Computed values

| formula | symmetry | system | functional | remark | result | expt. |
|---|---|---|---|---|---|---|
| FeNiSb$_6$ | No. 201 | - | r2SCAN | - | mass per unit volume 7.46 g/cc; decomposition energy ΔE$_d$ (compound minus competing phases) -10 meV atom⁻¹; cohesive energy (E$_{coh}$) 3.16 eV per atom; density of states at the Fermi energy 0.00 per eV per atom | Fe0.5Ni0.5Sb3 (alloy, skutterudite, Im-3): density = 7.47 g/cm³ (298 K, X-ray density) |
| Sr$_3$La$_4$O$_9$ | No. 9 | - | HSE06 | - | calculated smallest valence-to-conduction band separation at the same k-point 5.36 eV; calculated E$_g$ (with SOC) 5.33 eV; mass per unit volume 6.14 g/cc; decomposition energy ΔE$_d$ (compound minus competing phases) 59 meV atom⁻¹ | - |
| Rb2BaGeTe4 | P21212, orthorhombic | - | r²SCAN+rVV10 | - | mass per unit volume 4.67 g/cc; decomposition energy ΔE$_d$ (compound minus competing phases) 26 meV atom⁻¹; cohesive energy (E$_{coh}$) 3.33 eV per atom | - |
| NaSnP | No. 186 | temperature: 300 | Boltzmann equation in PET-MAD, on a structure that the potential relaxed and DFT didn't | - | ratio of coherences' conductivity κ$_C$ to total lattice thermal conductivity at 300 K (Boltzmann equation, machine-learned force field) 1.27 %; 4ph share of the total scattering rate of heat-carrying phonons at 300 K (phonon BTE with an ML potential) 17.5 %; mean free path above which phonons carry half of the heat at 300 K (Boltzmann transport, machine-learned potential) 29.1 nm; MLIP lattice thermal conductivity in the a direction at 300 K from the phonon BTE 6.75 W/m·K; bb component of the lattice thermal conductivity tensor at 300 K (BTE with MLIP force constants) 6.75 W/m·K; c-axis phonon thermal conductivity κ$_{ph}$ at T = 300 K (Boltzmann transport equation, MLFF) 2.17 W/m·K | - |
| La$_4$COBr$_2$ | No. 164 | - | r2SCAN | - | mass per unit volume 6.44 g/cc; decomposition energy ΔE$_d$ (compound minus competing phases) 111 meV atom⁻¹; cohesive energy (E$_{coh}$) 5.28 eV per atom; density of states at the Fermi energy 0.63 per eV per atom | - |
| Ge$_2$Ta$_2$O$_9$ | No. 167 | temperature: 300, grain: 20 | HSE06 | - | lattice thermal conductivity (LTC) along the highest-LTC direction, HSE06-BTE, 300 K 9.66 W/m·K; mean phonon thermal conductivity κ$_{ph}$ at 300 K for isotopically pure material (Boltzmann transport, HSE06) 8.56 W/m·K; relative weight of the four-phonon channel in the scattering of phonons that carry heat, from HSE06-based Boltzmann transport at 300 K 5.0 %; Λ$_{50}$ at 300 K (phonon BTE, HSE06) 107.5 nm; HSE06 lattice thermal conductivity in the a direction at 300 K from the phonon BTE 7.96 W/m·K; BTE-calculated LTC along the b axis at 300 K using HSE06 7.96 W/m·K | - |
| VRhB$_3$ | No. 63 | - | r2SCAN | - | shear elastic modulus 173 GPa; E 436 GPa | - |
| Ni$_2$PtSn$_4$ | No. 166 | - | r2SCAN | - | shear elastic modulus 52 GPa; E 135 GPa | - |
| TlCu$_3$In$_6$GeSe$_{13}$ | No. 146 | temperature: 300 | r²SCAN+rVV10 | - | lattice contribution to the c-axis thermal conductivity at 300 K from Boltzmann transport theory at the r2SCAN level 0.32 W/m·K | - |
| SnAs (tin arsenide) | No. 12 | (001) surface plane | r2SCAN | - | surface energy per unit area 0.07 J/m² | - |
| ScCoGe | No. 189 | - | r2SCAN | - | bulk modulus B$_0$ 117 GPa | - |
| BaAuO$_2$ | No. 123 | - | r2SCAN | - | shear elastic modulus 47 GPa; E 122 GPa | - |
| rhombohedral LaAlO3 | R-3c | - | r2SCAN | - | ion-clamped dielectric constant (r²SCAN) 4.40 | electronic permittivity = 4.51 (perovskite, single crystal, FTIR reflectivity with factorized TO-LO fit) |
| CdHf$_3$N$_4$ | No. 221 | - | r2SCAN | - | signed spin polarisation of the current (majority +, minority −) 0.00 %; min. plasma freq. over all directions 6.37 eV; highest Drude plasma frequency along any direction 6.37 eV; resistivity–MFP product 13.2 10⁻¹⁶ Ω m²; (ρλ)_min (best transport axis) 13.2 10⁻¹⁶ Ω m²; resistivity–mean free path product along the least favorable axis 13.2 10⁻¹⁶ Ω m² | - |
| Pt$_3$Ga$_7$ | No. 229 | - | r2SCAN | - | mass per unit volume 10.47 g/cc; decomposition energy ΔE$_d$ (compound minus competing phases) 9 meV atom⁻¹; cohesive energy (E$_{coh}$) 4.25 eV per atom; density of states at the Fermi energy 0.23 per eV per atom | - |
| NbVTe$_2$Cl$_6$O$_2$F$_8$ | No. 6 | - | r2SCAN | - | volume per atom 19.1 Å^3/atom | - |
| A15 tantalum | - | - | r2SCAN | - | calculated VBM–CBM gap 0.00 eV | Ta (Im-3m): band gap = 0 eV (a metal, no gap) |
| Rb$_2$AgTaSe$_4$ | No. 70 | - | r²SCAN+rVV10 | - | shear elastic modulus 9 GPa; E 23 GPa | - |
| NaAg$_3$Ti$_2$Se$_6$ | No. 157 | - | G0W0 from r²SCAN | - | hot-electron lifetime 15 eV above the conduction band edge (G0W0) 0.48 fs | - |
| BPH$_6$ | No. 146 | (10$\bar{1}$1) surface plane | r²SCAN+rVV10 | may be polar | surface energy per unit area 0.38 J/m² | - |
| IrPt$_3$Cu$_2$Au$_2$As | No. 38 | - | r²SCAN+rVV10 | - | shear elastic modulus 47 GPa; E 131 GPa | - |
| CaAl$_2$C$_2$ | No. 164 | - | r2SCAN | - | mass per unit volume 3.02 g/cc; decomposition energy ΔE$_d$ (compound minus competing phases) -87 meV atom⁻¹; cohesive energy (E$_{coh}$) 5.25 eV per atom | - |
| KNaIn$_2$O$_4$ | No. 166 | wavelength: 248, thickness: 2000, diameter: 50, bias: 3, gap: HSE06, bands: semilocal, hole mobility: 1 | HSE06, with r²SCAN's spin-orbit correction | with an input set by hand | calculated energy gap of the photodiode's absorbing layer 3.68 eV | - |
| BiSn$_4$PTe$_4$ | No. 12 | - | r2SCAN | - | volume per atom 30.6 Å^3/atom | - |
| CdAu2SnO4 | P2/m | - | r²SCAN+rVV10 | - | bulk modulus B$_0$ 138 GPa | - |
| HfGeNbN4 | C2221 | - | r2SCAN | - | total magnetic moment per atom 0.00 Bohr magnetons per atom | - |
| Be$_4$B$_6$O$_{12}$S | No. 186 | - | Boltzmann equation in r²SCAN | - | off-diagonal fraction κ$_{OD}$/κ$_L$ at 300 K (BTE, r2SCAN) 4.06 %; highest-to-lowest directional ratio of lattice thermal conductivity κ$_l$ at 300 K obtained by solving the BTE with r2SCAN force constants 2.70; smallest principal value of the lattice thermal conductivity tensor at 300 K from the Boltzmann transport equation with r²SCAN 16.96 W/m·K; ⟨Γ/ω⟩ (phonon BTE, r2SCAN, 300 K) 0.77 %; lattice thermal conductivity (κ$_{xx}$ + κ$_{yy}$ + κ$_{zz}$)/3 at 300 K in r2SCAN 26.6 W/m·K | - |
| Sc$_4$As$_2$Se$_3$ | No. 71 | - | r2SCAN | - | calculated VBM–CBM gap 0.00 eV | - |
| GaO(OH) (gallium oxyhydroxide) | No. 160 | - | DD-r²SCANH with spin-orbit coupling | - | calculated VBM–CBM gap 7.28 eV | GaO(OH) (α, Pnma): optical gap = 5.27 eV (direct allowed transition, sol-gel dip-coated film on quartz, UV-VIS absorption) |
| Al$_4$Si$_3$O$_{12}$ | No. 122 | temperature: 300 | HSE06 | - | lattice thermal conductivity (LTC) along the highest-LTC direction, HSE06-BTE, 300 K 22.10 W/m·K; mean phonon thermal conductivity κ$_{ph}$ at 300 K for isotopically pure material (Boltzmann transport, HSE06) 19.95 W/m·K; relative weight of the four-phonon channel in the scattering of phonons that carry heat, from HSE06-based Boltzmann transport at 300 K 1.6 %; Λ$_{50}$ at 300 K (phonon BTE, HSE06) 82.4 nm; HSE06 lattice thermal conductivity in the a direction at 300 K from the phonon BTE 22.10 W/m·K; BTE-calculated LTC along the b axis at 300 K using HSE06 22.10 W/m·K | - |
| MgZn$_4$Be$_3$Te$_8$ | No. 1 | - | G0W0 with spin-orbit coupling | - | calculated VBM–CBM gap 3.15 eV | - |
| SnGe$_2$O$_6$ | No. 15 | - | r2SCAN | - | shear elastic modulus 50 GPa; E 124 GPa | - |